Within MS2, HfMoSi (P6̄2m) (on the lattice of TaMoSi) is found to have a DOS within ~0.2 eV of E_F of 0.864 states/eV per atom. TaNi₅ (Cmmm) was studied in r2SCAN+SOC, where its DOS within ~0.2 eV of E_F equals 0.770 states/eV per atom. Within MACE-MPA-0 (machine-learned potential), Ba2SrRuSe6 (R-3) is found to have a C11 of 70.99 GPa, a C12 of 43.89 GPa, a C13 of 25.89 GPa, a C33 of 34.06 GPa and a C44 of 7.79 GPa. Within PBEsol, Ta₂V₂WFe (P4mm) is found to have a C13 of 160.3 GPa, a C33 of 355.6 GPa, a C44 of 64.68 GPa, a largest atomic spin magnetic moment of 0.753 Bohr magnetons, a polycrystalline Poisson's ratio ν (Hill average) of 0.355 and a speed of sound (longitudinal, polycrystalline) of 4.930 km s⁻¹. Within PBEsol, CsRb₂Br₃F₆ (C2/m) is found to have a direction-averaged optical dielectric constant of 2.187 and a directionally averaged long-wavelength refractive index of 1.479. NbSnS₂Se₂ (P6̄m2) (at 1.5 GPa) was studied in rVV10, where its calculated VBM–CBM gap equals 0.00 eV. PbSnSSe (P2/m) (+1.6% biaxial strain in the (010) plane) was studied in r2SCAN+rVV10+SOC, where its calculated VBM–CBM gap equals 0.00 eV. Ba₆GeO₈ (Fm3̄m) was studied in r2SCAN, where its electron effective mass equals 0.41 m₀. NaInAs₂O₇ (C2) was studied in r2SCAN, where its average volume per atom equals 13.3 Å3/atom. When NaInAs2O7 (C2/c) is measured, the volume is 13.10 Å³/atom (293 K, diffraction). Within BEEF-vdW, Hf2GaAs3 (P-4m2) is found to have a DOS within ~0.2 eV of E_F of 0.361 states/eV per atom. Be2SbN3 (Cmc21) was studied in WC, where its calculated direct gap E_g,dir equals 1.952 eV. ZnMoO4 (P2/c) was studied in PET-OMAD-S (machine-learned potential), where its mean phonon thermal conductivity κ_ph at a temperature of 300 K equals 3.613 W/(m K) and its isotopically pure lattice thermal conductivity κ_pure at 300 K, averaged over x, y and z equals 3.647 W/(m K). AlBP₂ (P3m1) (+1% uniaxial strain along [1-100]) was studied in PET-OMAD-S (machine-learned potential), where its mean phonon thermal conductivity κ_ph at a temperature of 300 K equals 54.10 W/(m K), its κ_L (⊥ c, 300 K) equals 57.05 W/(m K), its lattice thermal conductivity parallel to c (300 K) equals 48.19 W/(m K) and its isotopically pure lattice thermal conductivity κ_pure at 300 K, averaged over x, y and z equals 54.84 W/(m K). HfCu₃Se₂S₂ (Cmm2) was studied in HSE06 (remark: doubtful: it relaxed to a cell whose proportions differ from the given one's by over 8%), where its enthalpy of formation equals -0.67 eV/atom. Within SevenNet-0 (machine-learned potential), LaRhSi (P4/nmm) is found to have an average volume per atom of 21.2 Å3/atom. Within MS-B86bl, Cd₃HgS₃Se (R3m) is found to have an electron effective mass of 0.09 m₀. Zn₂ScGa₃O₈ (R3̄m) was studied in r2SCAN, where its softest optical mode frequency at q = 0 (negative if unstable) equals 122.2 cm^-1. Within PET-MAD-S 1.6 (machine-learned potential), B₄AlSb₃As₂ (Imm2) (+0.75% uniaxial strain along [001]) is found to have a total energy per atom referenced to zero strain of 0.417 meV per atom and a uniaxial tensile stress (negative in compression) of 1.003 GPa. Within PBEsol, ellisite (Tl₃AsS₃) (R3m) is found to have an enthalpy of formation of -0.30 eV/atom. VNb₄N₅ (P6̄m2) was studied in PBEsol (remark: without LO-TO splitting), where its highest Γ-point phonon frequency equals 628 cm^-1. Within LDA, ordered Sn₀.₅Ge₀.₅ (C2/m) (at 8 GPa) (remark: without LO-TO splitting) is found to have a highest Γ-point phonon frequency of 309 cm^-1. Within HSE06, MgYCu2 (Fm-3m) is found to have an average volume per atom of 18.6 Å3/atom. Within HSE03, Mg₆AgSn (P4/mmm) is found to have a calculated VBM–CBM gap of 0.00 eV. Within HSE06, Cs₂SrSnCl₆ (Fm3̄m) is found to have a density of 3.130 g/cm³, a nearest-neighbor distance averaged over all atoms of 3.056 Å, a lattice constant a of 11.33 Å and a mean distance between the strontium site and the 6 closest atoms of 2.850 Å.